DFT results

| Compound | Space group | Method | Remark | Formation energy from the elements [eV atom⁻¹] | measured |
|---|---|---|---|---|---|
| manganese cobalt niobium silicide MnCoNbSi2 | I-4m2 | MACE-MPA-0 (machine-learned potential) | not the ground state | -0.46 | - |
| Fe5PtCoNi3 intermetallic | P4mm | DFT (PBEsol) | - | -0.03 | - |
| Sr2CuO2ClBr | I4mm | DFT (PBEsol) | - | -2.12 | - |
| YZnPTe | R-3m | r²SCAN+D3(BJ) | - | -1.04 | - |
| calcium silver silicide CaAg6Si2 | P4/mmm | SCAN | doubtful: it includes the strain energy of another functional's geometry | -0.16 | - |
| hafnium titanium selenide Hf3TiSe8 | R-3m | r²SCAN+D3(BJ) | - | -1.48 | - |
| MnAu7 intermetallic | I4/mmm | BEEF-vdW | doubtful: it includes the strain energy of another functional's geometry | 0.04 | - |
| Ti2MoSiGe5 | C2 | SCAN+rVV10 | doubtful: it includes the strain energy of another functional's geometry | -0.42 | - |
| Ba3Ta2O3S4 | P63 | BEEF-vdW | doubtful: it includes the strain energy of another functional's geometry | -2.26 | - |
| Ni5PtCu10 | Cmmm | DFT (PBEsol) | - | 0.00 | - |
| Rh5Al3 intermetallic | Cmmm | hybrid DFT (HSE06) | doubtful: it includes the strain energy of another functional's geometry | -0.97 | - |
| GaAl2BSb4 | Imm2 | DFT (r2SCAN) | - | 0.33 | - |
| Cu2GeSe3 | Cmc21 | DFT (PBEsol) | - | -0.22 | Cu2GeSe3 (Cc): formation enthalpy = -173.9 kJ/mol (powder, 298 K, EMF with a solid Cu+ electrolyte) |
| Ti2Mn2Rh2AlGe | P-4m2 | PET-OMat-S (machine-learned potential) | - | -0.64 | - |
| lutetium silver selenide LuAgSe2 | P-421m | DFT (r2SCAN) | - | -1.36 | - |
| LaIrAl6 intermetallic | P4/mmm | hybrid DFT (HSE06) | doubtful: it includes the strain energy of another functional's geometry | -0.66 | - |
| ZrTe3Se | Ama2 | DFT (PBEsol) | - | -0.64 | - |
| RuNi4Al5 intermetallic | P4/mmm | SevenNet-l3i5 (machine-learned potential) | - | -0.69 | - |
| aluminum niobium oxide Al3NbO7 | Pnma | mBEEF | doubtful: it includes the strain energy of another functional's geometry | -2.97 | - |
| cesium rubidium potassium phosphide Cs4RbKP2 | P-6m2 | DFT (r2SCAN) | - | -0.31 | - |
| Ti4NiCu3 | Pmm2 | DFT (r2SCAN) | - | -0.19 | - |
| Rb3PoF | Pm-3m | mBEEF | - | -1.77 | - |
| Sc2S2Se | R-3m | HSE06+D3(BJ) | doubtful: it includes the strain energy of another functional's geometry | -2.12 | - |
| indium silver selenide InAgSe2 | P-421m | DFT (r2SCAN) | - | -0.42 | InAgSe2 (I-42d): formation enthalpy = -241.8 kJ/mol |